DFT results

- RhC$_6$N$_6$H$_3$ in P-31m, on the lattice of CoC6N6H3: DD-RSH-CAM calculated energy band gap 9.81 eV
- MnPdTe in R3m: r²SCAN calculated energy band gap 0.00 eV
- molybdenum aluminum oxide (MoAlO$_2$) in R-3m, at 4 GPa: rSCAN calculated energy band gap 0.00 eV
- calcium vanadium oxide (CaV$_2$O$_4$) in Fd-3m: MN15 (remark: doubtful: the k-mesh, or the interpolation on it, may be too coarse) calculated energy band gap 1.03 eV [experimental value: CaV2O4 (calcium ferrite type, Pnma): optical gap 0.07 eV (polycrystal, optical conductivity)]
- AgKC$_2$N$_2$ in R-3m: RS-DDH calculated energy band gap 6.47 eV
- Mg$_5$Se$_4$Te in I4/m: QSGW calculated energy band gap 3.04 eV
- Sn5Ge3O8 in P4mm, -1.2% biaxial strain in the (001) plane: HSE06@PBE calculated energy band gap 0.87 eV
- Ag4CaBi2 in C2/m: HSE calculated energy band gap 0.00 eV
- La10Ag8ZnCu in I4/mmm: GGA-PBEsol calculated energy band gap 0.00 eV
- Sr2RhZn in R3m: PBEsol+DMFT calculated energy band gap 0.00 eV
- sodium bismuth sulfide (NaBiS$_2$) in Pm: r2SCANh calculated energy band gap 1.93 eV [experimental value: NaBiS2 (alloy, Fm-3m): band gap 1.4 eV (nanostructure, optical absorption)]
- YCuSTe in P21/c, +2.25% shear strain between [010] and [100]: WC calculated energy band gap 0.51 eV
- potassium lanthanum selenide (KLaSe$_2$) in R-3m: HSE calculated energy band gap 3.04 eV
- strontium tantalum bismuth oxide (SrTaBiO$_6$) in P312: HSE calculated energy band gap 3.10 eV
- silver cadmium aluminum selenide (AgCd$_2$AlSe$_4$) in P1, P1 order with 58% unlike pairs: HSEsol calculated energy band gap 0.93 eV
- lithium ytterbium telluride (LiYbTe$_2$) in Fd-3m: TASK (remark: 4f levels left out) calculated energy band gap 2.05 eV